L10 MnNi
functional: MEAM (force field)
V/N: 11.7 Å³ per atom
experimental value: volume = 11.89 Å³/atom (diffraction)

ZrV in Cmmm
functional: WC
remark: not the ground state
total magnetic moment per atom: 0.45 μ_B/atom

CoCuAl2 in P4/mmm
functional: MACE-MPA-0 (machine-learned potential)
V/N: 12.3 Å³ per atom

W2Mo5N7 in P-6m2, +1% equibiaxial strain in (0001)
functional: PET-MAD-S 1.6 (machine-learned potential)
V/N: 10.2 Å³ per atom